Computed values

Crystal & Symmetry & Case & Functional & Remark & Result & experiment \\
\hline
tetragonal Mg5 Pd4 Pt1 & P4/mmm & [100], [001] shear strain component = +1.12% & HSE06 & - & calculated band gap 0.00 eV & - \\
chalcopyrite CuGaTe$_2$ & I$\bar{4}$2d & under uniaxial strain of +1% in the [110] direction, other dimensions fixed & GLLB-SC & - & hole mass (harmonic mean over directions) 0.163 m_e & CuGaTe2 (I-42d): hole mass = 0.65 m_e (powder, doped, 300 K, density-of-states mass from measured Seebeck and Hall data) \\
AlAg3 & Pm-3m & - & r2SCAN+rVV10 & - & formation energy -0.03 eV per atom & - \\
B2 PdAl & Pm-3m & +0.5% uniaxial strain along [111] & EAM (force field) & - & energy relative to the unstrained cell 0.136 meV/atom; uniaxial stress, positive in tension 0.543 GPa & - \\
beta-AgAlO$_2$ & - & (001)-plane biaxial strain: +1% & PBEsol+D3(BJ) & - & calculated smallest direct gap 0.997 eV & - \\
monoclinic Au1 Ba2 Cd1 Zn4 & Pm & - & r2SCAN & - & density of states within about 0.2 eV of the Fermi level 0.621 states/eV per atom & - \\
hexagonal Fe3 Ga1 Sn2 & P6/mmm & - & WC & not the ground state & density of states within about 0.2 eV of the Fermi level 0.513 states/eV per atom; spin polarisation near the Fermi level -45.94 %; largest spin moment on one atom 1.767 μB; orbital moment of the most magnetic element 0.083 μB & - \\
trigonal Pt1 S8 Se2 Sn4 & P3m1 & - & HSE06 & - & calculated band gap 1.10 eV & - \\